First-principles data

Q: What does r2SCAN meta-GGA give for Si$_{2}$CGe (#31) (+1.2% uniaxial strain along [010])?
A: The mean atomic volume is 15 A^3/atom.

Task: estimate the PET-MAD-S 1.6+D3(BJ) (machine-learned potential) result for C$_{2}$F$_{6}$S (#11) (at 3 GPa).
Answer: mean atomic volume 12 A^3/atom

Q: What does PET-OMAD-S (machine-learned potential) give for Sb$_{4}$AlNAs$_{4}$ (#82)?
A: The mean atomic volume is 24 A^3/atom.

Task: estimate the r2SCAN meta-GGA result for Ni$_{3}$SnN (#221) (-3% biaxial strain in the (111) plane).
Answer: mean atomic volume 11 A^3/atom

Q: What does DFT (PBEsol) give for Al$_{2}$GeO (#122)?
A: The mean atomic volume is 16 A^3/atom.

Q: What does PET-MAD-S 1.6+D3(BJ) (machine-learned potential) give for MgZnHgCl$_{6}$ (#8)?
A: The mean atomic volume is 23 A^3/atom.

Task: estimate the r2SCAN meta-GGA result for CaSn$_{2}$Te$_{3}$ (#164).
Answer: mean atomic volume 33 A^3/atom

Task: estimate the DFT (PBEsol) result for LiIn$_{2}$BiS$_{2}$ (#119).
Answer: mean atomic volume 27 A^3/atom

Q: What does HSE06 hybrid DFT give for NbAl$_{2}$ (#65)?
A: The mean atomic volume is 16 A^3/atom.

Task: estimate the PET-MAD-S 1.6 (machine-learned potential) result for K6Au2IBr3 (C2).
Answer: mean atomic volume 38 A^3/atom

Experimentally, LiInS2 (Pna21) has a volume of 22.43 Å³/atom (diffraction).
Task: estimate the PBEsol+D3(BJ) result for LiInS$_{2}$ (#115).
Answer: mean atomic volume 22 A^3/atom

Task: estimate the PET-MAD-S 1.6 (machine-learned potential) result for ZrSi$_{2}$C$_{3}$ (#44) (-3.6% biaxial strain in the (100) plane).
Answer: mean atomic volume 11 A^3/atom